First-principles data

PBE+D3(BJ) predicts that TiSSe (P-3m1) has a lattice constant a of 3.412 Å, a lattice constant c of 11.40 Å, a crystallographic density Dx of 4.589 g/cm3, a nearest-neighbor distance averaged over all atoms of 2.476 Å, a min. Ti–1NN distance of 2.423 Å and a longest center-to-vertex distance in the Ti coordination polyhedron of 2.528 Å.
PBE+U gives MnCoBaF7 (C2) a volume of 13.9 Å3/atom.
PET-MAD-S 1.6 (machine-learned potential) gives CuAgNb2 (P4mm) a formation enthalpy of 0.16 eV atom⁻¹.
PET-MAD-S 1.6 (machine-learned potential) predicts that Ga2Te3 (Cc) has a volume of 32.0 Å3/atom.
DFT (PBEsol) predicts that FeCl2 (Fm-3m) (remark: not the ground state; doubtful: it includes the strain energy of another functional's geometry) has an energy per atom referenced to the R-3m structure of 392.8 meV per atom.
PET-MAD-S 1.6 (machine-learned potential) gives NaSr2SiI (P4mm) (+6.75% shear strain between [100] and [001]) a strain energy Es of 1.609 meV per atom and a stress in shear of 0.116 GPa.
GW (G₀W₀@PBE) gives cubic GeTe a calculated Eg (direct) of 0.452 eV.
RPBE gives Zn3Cd2Mg2Se7 (R3m) a calculated Eg (direct) of 1.082 eV.
DFT (PBE) gives Al2AsBi (P3m1) a formation enthalpy of -0.13 eV atom⁻¹.
HSEsol gives GeGaSb3Te7 (P3m1) a calculated energy gap of 0.00 eV.
DFT (PBEsol) gives ZnCd2MgO4 (P3m1) ((10-10) in-plane biaxial strain of -2.4%) a lattice constant c of 10.94 Å, a crystallographic density Dx of 5.727 g/cm3, a nearest-neighbor distance averaged over all atoms of 2.024 Å, a min. Mg–1NN distance of 1.951 Å, a longest center-to-vertex distance in the Mg coordination polyhedron of 2.040 Å and a (10-10) out-of-plane strain of 3.193 %.
DFT (PBE) predicts that rutile SnO2 (P42/mnm) has an elastic modulus C44 of 84.90 GPa, a ν_VRH of 0.291, a polycrystalline P-wave velocity of 6.567 km s⁻¹, a polycrystalline shear wave velocity of 3.568 km s⁻¹ and a Debye temperature (elastic) of 509.4 K. Experiment gives SnO2 (P42/mnm) a C44 of 103.1 GPa (single crystal, 300 K), a Poisson's ratio of 0.29 (single crystal, Voigt-Reuss-Hill average of ultrasonic elastic constants), a longitudinal speed of sound of 7.062 km/s (rutile, 298 K, Hill average from single-crystal constants, ultrasonic pulse), a transverse speed of sound of 3.75 km/s (polycrystal, ultrasonic) and a Debye temperature of 555 K (single crystal, from elastic constants, from ultrasonic elastic constants).
vdW-DF-C09 predicts that NbWC (P3m1) (+0.5% uniaxial strain along [11-20]) has a calculated energy gap of 0.00 eV.
PBE+D3 predicts that Al2GaP3 (Cmc21) (ordered Cmc21 structure with 44% unlike-atom pairs) has a calculated energy gap of 1.82 eV.
PET-OMat-S+D3(BJ) (machine-learned potential) gives ZnHgTe2 (P-4m2) (uniaxially strained by -2.25% along [110], zero transverse strain) (remark: without LO-TO splitting) a highest optical phonon frequency at Γ of 183 cm⁻¹.
DFT (LDA) gives a 2D form of Sn2SSe3 (remark: doubtful) an ionization potential of 6.31 eV.
DFT (PBEsol) gives Ti4CN3 (C2/m) (+2.4% (001) biaxial strain, out-of-plane dimension fixed) an electronic density of states near the Fermi level (within about 0.2 eV) of 0.377 states/eV per atom, a strain energy Es of 22.71 meV per atom and a direction-averaged in-plane stress σip (positive for tension) of 15.33 GPa.
DFT (PBEsol) predicts that AlGaNP (Pmc21) ((001) in-plane biaxial strain of -0.75%) has a longest center-to-vertex distance in the Al coordination polyhedron of 1.899 Å and a (001) out-of-plane strain of 0.373 %.
DFT (PBE) predicts that B3NPAs (P3m1) (remark: doubtful: the gap is so narrow that the bands may be inverted) has a hole conductivity effective mass (directional harmonic mean) of 0.284 mₑ.
PET-MAD-S 1.6 (machine-learned potential) predicts that LaZnKH6 (P3m1) has a volume of 11.1 Å3/atom.
DFT (LDA) gives MgPbZn3S5 (R3m) (on the lattice of MgCdZn3S5) a hole conductivity effective mass (directional harmonic mean) of 1.019 mₑ.
HSE06@PBE gives AlGa5N6 (R3) (-0.5% [0001] uniaxial strain) a calculated energy gap of 3.58 eV.
DFT (LDA) gives CoAl4 (C2/m) (at 10 GPa) (remark: doubtful) a lattice constant a of 8.874 Å.
DFT (LDA) predicts that InScY2N4 (C2/m) ((100) in-plane biaxial strain of +1%) has a volume of 12.9 Å3/atom.
DFT (r2SCAN) predicts that NiSe (Fm-3m) (at 3 GPa) has a volume of 14.9 Å3/atom. When NiSe (P63/mmc) at ambient pressure is measured, the volume is 15.51 Å³/atom (diffraction).
WC predicts that In2Cu2AuNi (P3m1) has a calculated energy gap of 0.00 eV.
DFT (r2SCAN) gives Al5P4As (I-4) ((001) in-plane biaxial strain of -2%) a volume of 20.6 Å3/atom.
PBE+rVV10L predicts that TaTiBa2O6 (P4/mmm) (-3% (001) biaxial strain, out-of-plane dimension fixed) has an electronic density of states near the Fermi level (within about 0.2 eV) of 0.209 states/eV per atom, a strain energy Es of 36.92 meV per atom and a direction-averaged in-plane stress σip (positive for tension) of -15.48 GPa.
DFT (PBEsol) predicts that In2PAs (R3m) has a volume of 26.7 Å3/atom.
PW91 gives Nb3TiO8 (Immm) a calculated energy gap of 0.00 eV.
WC predicts that rock-salt SnSb (Fm-3m) (+2% uniaxial strain along [111]) (remark: doubtful: the k-mesh, or the interpolation on it, may be too coarse) has an electronic density of states near the Fermi level (within about 0.2 eV) of 0.485 states/eV per atom and an average electron speed at the Fermi level of 13.03 10⁵ m/s.
DFT (PBE) gives Ga3CoCa2 (Fmmm) a highest spin moment of any atom of 0.480 Bohr magnetons.